Simulation summary

1. MnAl₂O₄ (I4₁/amd): DFT (PBEsol) maximum local spin moment 4.752 Bohr magnetons; vs measured: MnAl2O4 (spinel, Fd-3m): ordered moment = 3.58 μB (for Mn, 4.2 K, tetrahedral site, inversion 0.042, not corrected for inversion, neutron diffraction)
2. Au₅CuSn₆ (R3̄): optB88-vdW computed band gap 0.00 eV
3. GdGaO₃ (C2/m): DFT (PBEsol) bulk modulus 144 GPa
4. ZrTiS₃Se (P3m1), chlorine substitutional on selenium (ClSe), on 1 of 4 sublattice sites: r2SCAN+D3(BJ) (remark: doubtful: the moment doesn't fit the electron count, so bands are partly filled on this k-mesh) net spin magnetization integrated over the cell 0.772 Bohr magnetons, maximum local spin moment 0.242 Bohr magnetons
5. (001) MoSi2-type Hf₂Cu surface, film thickness 5.6 Å: DFT (PBEsol) (remark: doubtful: it includes the strain energy of another functional's geometry) surface energy per unit area 2.65 J m⁻²
6. (112̄0) InY₂AlN₄ surface (P3m1), film thickness 9.0 Å: DFT (PBEsol) average nearest-neighbor distance 2.039 angstrom, vertical distance between the film's topmost and bottommost nuclei 7.510 angstrom, minimum interatomic distance 1.803 angstrom
7. Bi2Te2S (R-3m), sheet, 3 layers: DFT-LDA ionization potential (IP) 5.26 eV
8. Ge₅Si₃ (P3m1), gallium substitutional on germanium (GaGe) (site 4 of 5), on 1 of 45 sublattice sites: DFT (PBE) (remark: doubtful) substitution energy E_sub 0.10 eV
9. (112̄0) SnGeSi surface (P3m1), H-passivated thin film, t = 4.2 Å: DFT (PBEsol) electron affinity χ 3.09 eV
10. Al₃GaN₄ (Pm3̄m), neutral interstitial oxygen atom (Oᵢ), 32-atom simulation cell: PBE0@PBE computed largest energy gap near the Fermi level 3.946 eV, computed occupied-unoccupied gap 3.946 eV; vs measured: Al0.75Ga0.25N (alloy, wurtzite, P63mc): band gap = 5.25 eV (film, 300 K, deep-UV photoluminescence)
11. GeCSi4 (C2221): r2SCAN meta-GGA mean atomic volume 16.4 A^3/atom
12. SnSiO₄ (P4̄2₁m), neutral oxygen vacancy defect (VO) (3-fold site), 24-atom simulation cell, with respect to the elemental phases: DFT (PBEsol) defect formation enthalpy ΔH_f 4.31 eV
13. TiGeSi₂N₄O₂ (P1): DFT (PBEsol) highest Γ-point phonon frequency of the simulation cell 1024 cm-1
14. TiNbRu₂ (Fm3̄m), molybdenum substitutional on titanium (MoTi), 25% Mo doping: DFT (PBEsol) (remark: doubtful) density of states N(E) averaged over approximately E_F ± 0.4 eV 1.063 states/eV per atom
15. WTi₃C₄ (R3̄m), boron substitutional on carbon (BC) (next to 6 Ti), 25% B doping: DFT (PBE) a-axis lattice constant 3.080 angstrom, lattice parameter c 30.73 angstrom, average distance from the dopant site to its 6 nearest neighbors 2.245 angstrom, change in average atomic volume 2.811 %
16. MgAg6Zn (P4/mmm), neutral Ag vacancy (next to 8 Ag and 4 Zn), 32-atom cell, from the pure elements: DFT-LDA (remark: doubtful: it includes the strain energy of another functional's geometry) defect formation enthalpy ΔH_f 1.34 eV